Simulation summary

Compound, Space group, Theory, Cell volume per atom [Å3/atom], observed
Mg₂Ir₂Ge, No. 71, r²SCAN, 17.0, -
ordered Zr₀.₂₅Ti₀.₇₅N, No. 65, r²SCAN, 10.2, -
Au2Sb3, R-3m, r2SCAN+D4, 24.0, -
TiCu, No. 129, GGA-PBEsol, 14.0, TiCu (P4/mmm): volume 14.08 Å³/atom (diffraction)